DFT results

When Mo2SSe3 (P3m1) is calculated with rev-vdW-DF2, the V/N is 19.8 A^3/atom.
We ran GGA-PBEsol on cubic HfSiO4 (F-43m) and found that its Hill-averaged shear modulus GH is 21.86 GPa, its Hill Young's modulus EH is 61.55 GPa, its elastic tensor component C11 is 131.1 GPa, its elastic tensor component C12 is 102.0 GPa and its elastic tensor component C44 is 28.69 GPa. In experiments on HfSiO4 (I41/amd), the Young's modulus is 297 GPa (powder, nanoindentation).